Computed values

According to vdW-DF-cx, calcite-type CdCO3 has an incompressibility of 101 GPa. In the lab, it shows a bulk modulus of 97 GPa.
According to DFT-LDA, Heusler GaVCo2 has a lattice constant a of 5.624 Å. Experiment gives it a = 5.779 Å.
According to B3LYP, alpha-AlO2H has an atomic volume of 7.5 Å³/atom. Experiment gives it a volume of 7.38 Å³/atom (diffraction).
According to AM05, BiPdGd (F-43m, No. 216) has a site-resolved spin magnetic moment of Gd of 6.94 μB.